Q: What does PET-OMat-S (machine-learned potential) give for BaLi2RbSe4 [I4mm] (remark: without LO-TO splitting)?
A: The ω$_{max}$(Γ) is 411 cm-1.

Task: estimate the SevenNet-0+D3(BJ) (machine-learned potential) result for Cu$_{2}$O [Pn-3m] (under biaxial strain of +1.2% in the (111) plane) (remark: without LO-TO splitting).
Answer: ω$_{max}$(Γ) 628 cm-1
As measured, unstrained Cu2O (Pn-3m) has a highest zone-centre phonon of 79 meV (Γ4- (Γ15-) mode).

Task: estimate the r2SCAN result for LaAu [Cmcm] (+0.5% biaxial strain in the (001) plane) (remark: without LO-TO splitting).
Answer: ω$_{max}$(Γ) 120 cm-1

Task: estimate the PBEsol result for Al5P4As [I-4] (-3% biaxial strain in the (001) plane, other dimensions held) (remark: without LO-TO splitting).
Answer: ω$_{max}$(Γ) 468 cm-1

Q: What does PBEsol give for Bi$_{2}$FeAlO$_{6}$ [R3] (remark: without LO-TO splitting)?
A: The ω$_{max}$(Γ) is 672 cm-1.

Task: estimate the PET-OMAD-S (machine-learned potential) result for Au3La [P4/mmm] (remark: without LO-TO splitting).
Answer: ω$_{max}$(Γ) 120 cm-1

Q: What does PBEsol give for ordered In$_{0.5}$Ga$_{0.5}$P [P3m1] (under biaxial strain of -3% in the (0001) plane) (remark: without LO-TO splitting)?
A: The ω$_{max}$(Γ) is 380 cm-1.
When unstrained In0.5Ga0.5P (alloy, F-43m) is measured, the highest zone-centre phonon is 372 cm⁻¹ (infrared transmission).

Task: estimate the r2SCAN result for TiW [Cmmm] (uniaxial ε_[010] = +3%, ε$_{⊥}$ = 0) (remark: without LO-TO splitting).
Answer: ω$_{max}$(Γ) 226 cm-1

Q: What does SevenNet-l3i5 (machine-learned potential) give for ordered PbZr$_{0.5}$Ti$_{0.5}$O$_{3}$ [Pmm2] (remark: without LO-TO splitting)?
A: The ω$_{max}$(Γ) is 716 cm-1.

Task: estimate the PBEsol result for ordered Hf$_{0.5}$Zr$_{0.5}$WO$_{4}$ [P2/m] (remark: without LO-TO splitting).
Answer: ω$_{max}$(Γ) 734 cm-1

Task: estimate the PET-MAD-S 1.6 (machine-learned potential) result for Li2Ca2PAs [Pmm2] (remark: without LO-TO splitting).
Answer: ω$_{max}$(Γ) 457 cm-1

Q: What does PBEsol give for CdZnSe2 [P63mc] (+1.5% biaxial strain in the (0001) plane) (remark: without LO-TO splitting)?
A: The ω$_{max}$(Γ) is 228 cm-1.

Q: What does PET-OMat-S (machine-learned potential) give for a sheet of SnCdSSe (+0.8% biaxial strain in its plane) (remark: without LO-TO splitting)?
A: The ω$_{max}$(Γ) is 265 cm-1.

Task: estimate the PBE result for spinel MgIn2O4 [Fd-3m] (remark: without LO-TO splitting).
Answer: ω$_{max}$(Γ) 562 cm-1

Task: estimate the MACE-MPA-0 (machine-learned potential) result for TaInS2 [P-6m2] (remark: without LO-TO splitting).
Answer: ω$_{max}$(Γ) 367 cm-1

Task: estimate the MACE-MPA-0 (machine-learned potential) result for CoAuNi$_{2}$Ge$_{4}$ [Pm] (remark: without LO-TO splitting).
Answer: ω$_{max}$(Γ) 252 cm-1

Task: estimate the PBE result for InN (remark: without LO-TO splitting).
Answer: ω$_{max}$(Γ) 544 cm-1
When InN (F-43m) is measured, the highest zone-centre phonon is 457 cm⁻¹ (film, Raman scattering).

Q: What does SevenNet-0 (machine-learned potential) give for Ba$_{2}$ZrNbO$_{6}$ [P4/mmm] (remark: without LO-TO splitting)?
A: The ω$_{max}$(Γ) is 595 cm-1.

Task: estimate the MACE-MPA-0 (machine-learned potential) result for ordered SrZr$_{0.5}$Ti$_{0.5}$O$_{3}$ [Amm2] (remark: without LO-TO splitting).
Answer: ω$_{max}$(Γ) 787 cm-1

Task: estimate the PBE result for NiAs-type PtSb [P6$_{3}$/mmc] (under biaxial strain of +1% in the (11-20) plane) (remark: without LO-TO splitting).
Answer: ω$_{max}$(Γ) 166 cm-1

Task: estimate the PBEsol result for RuNiAl$_{2}$ [P4/mmm] (remark: without LO-TO splitting).
Answer: ω$_{max}$(Γ) 386 cm-1

Q: What does r2SCAN give for ordered Mg$_{0.2}$Zn$_{0.8}$S [R3m] (remark: without LO-TO splitting)?
A: The ω$_{max}$(Γ) is 400 cm-1.

Task: estimate the MACE-MPA-0 (machine-learned potential) result for PdAuAgIn [F-43m] (remark: without LO-TO splitting).
Answer: ω$_{max}$(Γ) 140 cm-1

Task: estimate the AM05 result for Ge (remark: without LO-TO splitting).
Answer: ω$_{max}$(Γ) 286 cm-1
Measurements on it find a highest zone-centre phonon of 300.7 cm⁻¹ (diamond, single crystal, 298 K, Raman scattering).

Q: What does r2SCAN+rVV10 give for δ-NbN (remark: without LO-TO splitting)?
A: The ω$_{max}$(Γ) is 390 cm-1.

Task: estimate the PBEsol result for YTaO$_{4}$ [Pmn2$_{1}$] (remark: without LO-TO splitting).
Answer: ω$_{max}$(Γ) 953 cm-1
In the lab, YTaO4 (M fergusonite (monoclinic)) shows a highest zone-centre phonon of 825 cm⁻¹ (Raman-active modes only, Raman spectroscopy).

Task: estimate the PET-OMat-S (machine-learned potential) result for MoNbS$_{4}$ [Cmmm] (remark: without LO-TO splitting).
Answer: ω$_{max}$(Γ) 441 cm-1

Task: estimate the r2SCAN result for RbPb$_{2}$PBr$_{2}$ [P-6m2] ((0001)-plane biaxial strain: +2%, cell clamped out of plane) (remark: without LO-TO splitting).
Answer: ω$_{max}$(Γ) 206 cm-1

Q: What does SevenNet-0+D3(BJ) (machine-learned potential) give for KScZr$_{2}$O$_{6}$ [Amm2] (remark: without LO-TO splitting)?
A: The ω$_{max}$(Γ) is 788 cm-1.

Task: estimate the PBEsol result for α-LiAlO2 [R-3m] (remark: without LO-TO splitting).
Answer: ω$_{max}$(Γ) 714 cm-1

Task: estimate the PBE result for WN$_{2}$ [P6$_{3}$/mmc] (remark: without LO-TO splitting).
Answer: ω$_{max}$(Γ) 1095 cm-1

Task: estimate the r2SCAN+D3(BJ) result for 2H-WSe2 [P63/mmc] (at 2 GPa) (remark: without LO-TO splitting).
Answer: ω$_{max}$(Γ) 316 cm-1
When WSe2 (P63/mmc) at ambient pressure is measured, the highest zone-centre phonon is 310 cm⁻¹ (resonant Raman scattering).